1. SnPb4Se2STe2 (Amm2, No. 38): r2SCAN mh* (harmonic average over directions) 0.228 m_0
2. Cu2CaO3 (Pmmn, No. 59), Cr_{Ca} center, sublattice concentration 1/8: r2SCAN (remark: doubtful: the cells may be in different spin or electronic states, so their differences needn't come from the stated change) electronic density of states near the Fermi level (within about 0.4 eV) 0.265 states/eV per atom
3. Nb4BaO6 (P4/mmm, No. 123): BEEF-vdW electronic density of states near the Fermi level (within about 0.4 eV) 0.271 states/eV per atom
4. Cu3Ni4Ti (Fmmm, No. 69), Ta_{Ti} center, sublattice concentration 1/4: HSE06 substitutional energy 0.37 eV
5. AlCoMo3Nb3 (R3, No. 146), Pd_{Co} center, sublattice concentration 1/4: SOGGA electronic density of states near the Fermi level (within about 0.4 eV) 1.072 states/eV per atom, spin polarization near EF 0.21 %, total spin moment per cell 5.931 μ_B, largest local spin magnetic moment μ_spin 1.114 μ_B
6. Mn4WNb5 (P4/mmm, No. 123), (101) facet, 9.0 Å thick film: PBEsol magnetic moment 0.42 Bohr magnetons per atom
7. HgCd4S3Te2 (Cm, No. 8), Sb_{Te} center (site 1 of 2), sublattice concentration 1/6: r2SCAN+D4 substitutional energy 1.57 eV
8. beta-TaBiO4, Pt_{Bi} center (site 2 of 2), sublattice concentration 1/4: TASK calculated largest energy gap near the Fermi level 2.655 eV, calculated ε(lowest unoccupied) − ε(highest occupied) 0.285 eV; vs measured: undoped TaBiO4 (P-1): band gap = 3.06 eV (powder, UV-vis diffuse reflectance)
9. RhIr6V (P4/mmm, No. 123): PBEsol electronic density of states near the Fermi level (within about 0.4 eV) 0.922 states/eV per atom
10. TaW3S7Te (P1), neutral S vacancy (site 4 of 7), 24-atom cell: r2SCAN+D3(BJ) average outward relaxation of the first-neighbor shell around the defect -0.081 Å, largest host-atom relaxation distance 0.135 Å
11. Y3Ga2SnGe (Cm): HSE06 incompressibility 75 GPa
12. Zn4Pt5W (P4/mmm, No. 123), (110) facet, 7.9 Å thick film: OFR2 WF 4.76 eV
13. PbPd6ScGe (P-6, No. 174): HSE06 incompressibility 133 GPa
14. BaNiGe2 (R-3m): LDA electronic density of states near the Fermi level (within about 0.2 eV) 0.438 states/eV per atom, average electron speed at the Fermi level 5.157 10⁵ m/s
15. InSc4YN6 (Pm, No. 6), O_{N} center (next to 1 In, 3 Sc and 2 Y), sublattice concentration 1/12: r2SCAN calculated largest energy gap near the Fermi level 1.068 eV, calculated ε(lowest unoccupied) − ε(highest occupied) 0.000 eV
16. Al8Cu2Co (C2/m, No. 12), (001) facet, 14.9 Å thick film: HSE06 (remark: doubtful: it includes the strain energy of another functional's geometry) surface energy γ 1.13 J m-2
17. In2RhMg6 (P31m, No. 157), Ga_{In} center, sublattice concentration 1/12: MACE-MPA-0 (machine-learned potential) substitutional energy -0.10 eV
18. CuY2Te (Cmcm, No. 63): LDA electronic density of states near the Fermi level (within about 0.2 eV) 0.664 states/eV per atom
19. 211 MAX phase AlTa2C: vdW-DF-cx electronic density of states near the Fermi level (within about 0.4 eV) 0.315 states/eV per atom
20. γ′-AlNi3: LDA electronic density of states near the Fermi level (within about 0.4 eV) 1.072 states/eV per atom, spin polarization near EF -13.58 %, largest local spin magnetic moment μ_spin 0.159 μ_B; vs measured: ordered moment = 0.075 μB (cubic Cu3Au type (L1_2), for Ni, magnetisation)
21. Al6GaBN8 (P-4m2, No. 115), Mg_{Al} center (site 2 of 2), sublattice concentration 1/12: r2SCAN lattice parameter along the a axis 6.137 Å, cell length c 4.268 Å, average distance from the dopant site to its 4 nearest neighbors 2.032 Å, lattice volume change on a per-atom basis 1.326 %
22. Bi3Nb4Zr4Sb (Amm2, No. 38): PBEsol electronic density of states near the Fermi level (within about 0.4 eV) 0.567 states/eV per atom, maximum zone-centre vibrational frequency of the computational cell 240.6 1/cm
23. In2Ga6As6BiP (Pm): r2SCAN-L (remark: doubtful: it includes the strain energy of another functional's geometry) formation energy referenced to the R3m phases of InGa3As3P and InGa3As3Bi 13.88 meV atom⁻¹
24. Pd5Co4Fe (Pmmm, No. 47): PET-OMat-S (machine-learned potential) volume 13.4 A^3/atom